r2SCANh predicts that monoclinic Ba₂TiO₄ has a lattice constant a of 6.139 Å, a lattice constant b of 7.669 Å, a lattice constant c of 11.856 Å and a cell angle β of 117.44 degrees. HSEsol gives rocksalt GdAs a lattice constant a of 5.831 Å. Measurements on it find a = 5.854 Å. RPBE gives α-LaC₂ a lattice constant a of 3.992 Å and a lattice constant c of 6.608 Å. In the lab, it shows a = 3.94, c = 6.572 Å (body-centred tetragonal). r2SCAN meta-GGA predicts that rocksalt LiF has a lattice constant a of 4.000 Å. In the lab, it shows a = 4.026 Å. DFT (PBE) gives Li₂In₂GeS₆ (Cc) a lattice constant a of 12.400 Å, a lattice constant b of 7.237 Å and a lattice constant c of 12.353 Å. As measured, it has a = 12.165, b = 7.084, c = 12.131 Å (single crystal, 296 K, single-crystal diffraction, on the paper's own axes). B3LYP gives C40 TaSi2 (P6422) a lattice constant a of 4.845 Å and a lattice constant c of 6.596 Å. When it is measured, a = 4.783 Å (CrSi2 type). DFT-LDA gives Ti₅Ge₃ (P6₃/mcm) a lattice constant a of 7.431 Å and a lattice constant c of 5.091 Å. Experiment gives Ti5Ge3 (P63/mcm) a = 7.556, c = 5.223 Å (polycrystal, powder XRD). HSE06 hybrid DFT predicts that Cu3Au-type ScPt₃ has a lattice constant a of 3.970 Å. Experimentally, it has a = 3.954 Å (Cu3Au type). vdW-DF2 predicts that YbFe₂O₄ (R3̄m) has a lattice constant a of 3.539 Å and a lattice constant c of 25.867 Å. In experiments on YbFe2O4 (R-3m), a = 3.44, c = 25.2 Å (298 K, powder x-ray diffraction). PBE0 predicts that Cr₂O₃ (R3̄c) has a lattice constant a of 4.950 Å and a lattice constant c of 13.586 Å. As measured, it has a = 4.959, c = 13.594 Å (rhombohedral). DFT (PBEsol) predicts that bismuthinite (Bi₂S₃) (Pnma) has a lattice constant a of 11.179 Å, a lattice constant b of 3.965 Å and a lattice constant c of 10.945 Å. In experiments on Bi2S3 (Pnma), a = 11.316, b = 3.971, c = 11.178 Å (diffraction, on the paper's own axes). rev-vdW-DF2 gives trigonal SrGe₂ a lattice constant a of 4.144 Å and a lattice constant c of 5.115 Å. Experimentally, SrGe2 (P-3m1) has a = 4.104, c = 5.165 Å (diffraction). optB88-vdW gives rhombohedral CsGeBr₃ (R3m) a lattice constant a of 7.863 Å and a lattice constant c of 9.835 Å. As measured, it has a = 7.899, c = 9.998 Å (powder X-ray diffraction). DFT-LDA predicts that Li2MoO4 (R-3) has a lattice constant a of 14.028 Å and a lattice constant c of 9.359 Å. Measurements on Li2MoO4 (R-3) find a = 14.33, c = 9.584 Å. r2SCAN-L gives PbCl2-type BaBr₂ a lattice constant a of 8.287 Å, a lattice constant b of 4.971 Å and a lattice constant c of 9.954 Å. In experiments on BaBr2 (Pnma), a = 8.276, b = 4.956, c = 9.919 Å (quoted from Brackett et al., on the paper's own axes). r2SCAN meta-GGA predicts that B2 PdIn has a lattice constant a of 3.267 Å. As measured, PdIn (Pm-3m) has a = 3.243 Å.